monoclinic BiO2 [C2/c] by HSE06 hybrid DFT → computed bandgap energy 2.35 eV [experiment: optical gap = 2.0 eV (at an unstated temperature)]
monoclinic ZrS3 [P21/m] by HSE06+D3 → computed bandgap energy 1.88 eV [experiment: optical gap = 2.08 eV (ZrSe3 type, single crystal, indirect exciton gap, E perpendicular to b, optical absorption)]
tetragonal Sr16Y8Ta7NbO48 [I4/m] by HSE06 hybrid DFT → computed bandgap energy 5.24 eV
orthorhombic Sb2S3 [Pnma] by HSE06+D3 → computed bandgap energy 1.68 eV [experiment: band gap = 1.7 eV (0 K)]
olivine-type Er2ZnS4 by r2SCAN meta-GGA (remark: 4f levels left out) → computed bandgap energy 2.76 eV
wolframite-type InTaO4 by r2SCAN+rVV10 → computed bandgap energy 4.29 eV
monoclinic CdSnS [P21/m] by HSE06 hybrid DFT → computed bandgap energy 0.00 eV
tetragonal Sr3TiO5 [I4/mcm] by HSE06 hybrid DFT → computed bandgap energy 4.60 eV
Ca2AlO3Br [P4/nmm] by HSE06 hybrid DFT → computed bandgap energy 5.66 eV
orthorhombic ordered In0.5Al0.5N [Pmc21] by DD-r2SCANH with spin-orbit coupling → computed bandgap energy 2.99 eV [experiment: In0.5Al0.5N (alloy, wurtzite, P63mc): optical gap = 2.56 eV (film, sputtered on sapphire, degenerate n-type 10^20-10^21 cm-3, Burstein-Moss shifted)]
rhombohedral BaHf(BO3)2 [R-3] by G0W0 with spin-orbit coupling → computed bandgap energy 7.73 eV
tetragonal BeGeP2 [I-42d] by G0W0 with spin-orbit coupling → computed bandgap energy 1.78 eV